Computed values

At the DFT-HSE06 level, Sn2SSe in Pmn21 (-0.5% uniaxial strain along [001]) shows a theoretical minimum direct band gap of 1.460 eV. According to r²SCAN+D3(BJ), ordered InSe0.25S0.75 in P-3m1 (ordered, space group P-3m1, 17% unlike pairs) has an electron effective mass of 0.17 m₀. According to TPSS, BaGeF6 in R-3m (+1.6% biaxial strain in the (0001) plane) has a theoretical minimum direct band gap of 6.120 eV. According to DFT-PBEsol, tungsten (W) has a DOS near EF (about ±0.2 eV) of 0.454 states/eV per atom and a mean Fermi velocity ⟨vF⟩ of 8.180 10⁵ m/s. At the rSCAN level, PdNiSi2 in Pmn21 shows a theoretical electronic band gap of 0.00 eV. At the DFT-r2SCAN level, barium selenide (BaSe) in Fm-3m (in the unit cell of BaS) shows a G_VRH of 26.98 GPa, a Hill Young's modulus EH of 70.23 GPa, a second-order elastic constant C11 of 140.2 GPa, a second-order elastic constant C12 of 18.38 GPa and a second-order elastic constant C44 of 14.52 GPa. According to PET-OMAD-S+D3(BJ) (machine-learned potential), rutile magnesium fluoride (-1.2% (001) biaxial strain) (remark: without LO-TO splitting) has a highest optical phonon frequency at Γ of 529 1/cm. Experiment gives unstrained MgF2 (rutile, P42/mnm) a highest zone-centre phonon of 511.2 cm⁻¹ (single crystal, 300 K, Raman spectroscopy). According to DFT-PBEsol, SbNbO4 in Cmmm (at 4 GPa) has a distance from Nb to its farthest first-shell neighbor of 2.036 Å and a (V − V0)/V0 of -2.482 %. At the DFT-PBEsol level, CSi9 in R3m shows a DOS near EF (about ±0.2 eV) of 0.060 states/eV per atom. At the PBEsol+D3(BJ) level, indium antimonide (InSb) shows a K0 of 48 GPa. When it is measured, the bulk modulus is 48.3 GPa (zincblende). At the DFT-PBEsol level, rammelsbergite (nickel diarsenide) (+2.4% (001) biaxial strain) shows a V/N of 16.4 A^3/atom. As measured, unstrained NiAs2 (Pnnm) has a volume of 16.29 Å³/atom (diffraction). According to DFT-PBEsol, copper stannate (CuSnO3) in R-3 has a total magnetic moment per atom of 0.20 Bohr magnetons per atom. At the DFT-r2SCAN level, Pb3ZnTaP4 in P-43m (under 8 GPa pressure) shows a V/N of 24.6 A^3/atom. At the PBE0@PBE level, Zn4GeSi3N8 in P-4 (+1.6% (110) biaxial strain) shows a theoretical minimum direct band gap of 4.995 eV. According to DFT-PBE, B2 rubidium iodide (in the unit cell of KI) has an average nearest-neighbour interatomic distance of 3.748 Å and a mean bond length between the Rb site and its 8 nearest neighbours of 3.748 Å. According to DFT-PBE, Cu2FeSnSe4 in I-42m has a total magnetic moment per atom of 0.47 Bohr magnetons per atom. According to PET-OMAD-S (machine-learned potential), ordered Cd0.5Zn0.5S in P3m1 has a G_VRH of 23.28 GPa, a Hill Young's modulus EH of 62.48 GPa, a second-order elastic constant C11 of 94.72 GPa, a second-order elastic constant C12 of 50.76 GPa, a second-order elastic constant C13 of 45.53 GPa and a second-order elastic constant C33 of 122.7 GPa. At the DFT-PBE level, BaCa2PAs in P4mm (-1.6% biaxial strain in the (100) plane) shows a V/N of 35.9 A^3/atom. According to SevenNet-l3i5 (machine-learned potential), ScPb2SbO6 in Fm-3m (+4.5% biaxial strain in the (001) plane, other dimensions held) has an E(ε) − E(0) of 52.33 meV atom⁻¹ and a half-trace of the in-plane stress tensor (compression negative) of 12.02 GPa. At the DFT-PBEsol level, Sc2GaAlO6 in P-6m2 shows a V/N of 10.6 A^3/atom. At the DFT-r2SCAN level, VMoGeSi3 in Amm2 (under 1.5 GPa pressure) shows a distance from Mo to its farthest first-shell neighbor of 2.697 Å and a (V − V0)/V0 of -0.775 %. At the MS2 level, PbMg5S3Se3 in Cm (remark: doubtful) shows a reciprocal of the direction-averaged inverse hole effective mass of 1.216 m₀. According to PBE+D3(BJ)-ATM, cubic sodium niobate has a V/N of 12.4 A^3/atom. Experimentally, it has a volume of 12.24 Å³/atom (diffraction). According to DFT-r2SCAN, PbBi in C2/m (+0.8% (001) biaxial strain) (remark: doubtful: it relaxed to a cell whose proportions differ from the given one's by over 8%) has a V/N of 34.3 A^3/atom. According to DFT-PBE, HfZrN2 in P4/mmm (at 9 GPa) (remark: without LO-TO splitting) has a highest optical phonon frequency at Γ of 543 1/cm. At the DFT-PBE level, Lu5Ni2Bi in I4/mcm shows a length of lattice vector a of 7.486 Å and a c of 13.42 Å. According to DFT-PBE, TaRuNi2 in P4/mmm has a Debye characteristic temperature from elastic data of 419.0 K. According to DFT-PBE, ordered Cd0.2Zn0.8Te in I-4m2 (+1% (001) biaxial strain) has an ε⊥ (normal to the (001) plane) of -1.116 %. According to r²SCAN+rVV10, ordered GeSe0.875Te0.125 in C2/m (remark: doubtful: it includes the strain energy of another functional's geometry) has a formation energy of -0.14 eV atom⁻¹. At the DFT-r2SCAN level, a nanosheet of SnAs2Se2Te2 (in the unit cell of SnSb2Se2Te2) (remark: doubtful) shows a work function φ of 4.98 eV. According to DFT-PBE, Tl2SbBi in P4/mmm has a DOS near EF (about ±0.2 eV) of 0.492 states/eV per atom and a mean Fermi velocity ⟨vF⟩ of 6.464 10⁵ m/s. According to DFT-r2SCAN, Ti3Ta2Nb3C4 in P3m1 (+1.2% (0001) biaxial strain) has a length of lattice vector a of 3.131 Å, a c of 19.64 Å, a D_calc of 8.288 g/cm3, an average nearest-neighbour interatomic distance of 2.177 Å, a minimum first-shell distance around Ta of 2.188 Å and a distance from Ta to its farthest first-shell neighbor of 2.190 Å.